First-principles data

When rock-salt lithium chloride is calculated with HSE06@PBE, the computed minimum direct band gap is 7.764 eV. In experiments on it, the band gap is 9.4 eV.
We ran PET-OMAD-S (machine-learned potential) on theta-Al2Cu [I4/mcm] (at 6 GPa) and found that its compression modulus is 129 GPa. Experiment gives Al2Cu (I4/mcm) at ambient pressure a bulk modulus of 117 GPa (powder, equation of state fit).